First-principles data

Within DFT-PBE, rock-salt lanthanum arsenide [Fm-3m] is found to have an atomic volume of 29.7 Å3/atom. When LaAs (Fm-3m) is measured, the volume is 29.09 Å³/atom (diffraction).

A N_C center (site 3 of 6) in ZrNb3Si2C6 [P3m1] (1 out of 18) was studied in DFT-PBE, where its substitution energy E_sub equals -1.00 eV.

Within PBE+D4, InGaAsSb [P3m1] is found to have a calculated bandgap energy of 0.00 eV.

Within RPBE, AuSbTe2 [R3m] (remark: doubtful: it includes the strain energy of another functional's geometry) is found to have a heat of formation of -0.03 eV/atom.

SnGe [Fmmm] was studied in PET-OMat-S (machine-learned potential), where its heat of formation equals 0.13 eV/atom.

Within DFT-PBE, MgCdZn2Te4 [Cm] is found to have a calculated bandgap energy of 1.10 eV.

NaLiS2 [C2/m] was studied in DFT-PBEsol, where its bulk modulus B_0 equals 31 GPa.

Within DFT-PBEsol, w-boron nitride [P63mc] (-0.75% biaxial strain in the (0001) plane) is found to have a lattice parameter a of 2.523 angstrom and a unit-cell edge length c of 4.209 angstrom. Experimentally, unstrained BN (wurtzite, P63mc) has a = 2.553, c = 4.228 Å (XRD).

Within DFT-PBE, the (110) surface plane of L10 NiFe (3.6 Å thick layer) is found to have an average nearest-neighbor distance of 2.432 angstrom, a film thickness measured between the outermost atomic centers of 1.721 angstrom and a smallest interatomic separation of 2.410 angstrom.

Sc2InCu3O6 [C2/m] was studied in DFT-PBEsol, where its highest phonon frequency at q = 0 for the cell used in the calculation equals 678.8 cm-1 and its mixing energy relative to ScCuO2 and InCuO2 in the R-3m structure equals 22.59 meV/atom.

hcp cobalt [P63/mmc] was studied in PW91, where its magnetic moment equals 1.55 Bohr magnetons per atom. In the lab, Co (P63/mmc) shows a saturation moment per atom of 1.7 μB (hcp).

Within optB88-vdW, the (010) surface plane of Hf2NiCu [Amm2] (4.8 Å thick layer) is found to have a vacuum work function of 3.92 eV.